Calculated properties

## Zn5S3Se2 (space group Cm)
PBE results
density: 4.496 g/cm^3
mean distance to the closest neighbouring atom: 2.380 Å
lattice constant a: 13.04 Å
b: 3.931 Å
length of lattice vector c: 9.626 Å
conventional unit-cell parameter β: 119.6 °

## rock-salt SrTe
r2SCAN0 results
calculated bandgap: 3.3 eV
lab value: smallest direct gap = 3.6 eV (optical spectroscopy)

## Sn₂Ag₂Sr(100) surface (space group I4/mmm), 4.6 Å thin film
vdW-DF2 results
work function φ: 3.9 eV

## wolframite-type TaScO₄ (space group P2/c)
r2SCAN results
remark: doubtful: it includes the strain energy of another functional's geometry
formation energy per atom: -3.5 eV/atom

## Bi₄O₄Cl₃Br (space group Amm2)
MACE-MPA-0+D3(BJ) (machine-learned potential) results
mean atomic volume: 19 Å³ per atom

## SnSi₂Ge₃ (space group P3m1), Sn_Ge× defect (next to 1 Si and 3 Sn), 24-atom host supercell, chemical potentials taken from the elemental phases
r2SCAN results
ΔE_f: 0.7 eV

## CuMg₆Sb (space group Amm2), Cd_Mg defect (next to 2 Cu and 10 Mg), 8.33% Cd doping
PBEsol results
density of states within about 0.4 eV of the Fermi energy: 0.344 states/eV per atom

## WMoSe3Te (space group P3m1), As substituting for Te (next to 3 Mo), 1 in 6
r2SCAN+rVV10 results
calculated largest E_g near the Fermi energy: 0.625 eV
calculated energy gap between occupied and unoccupied states: 0.000 eV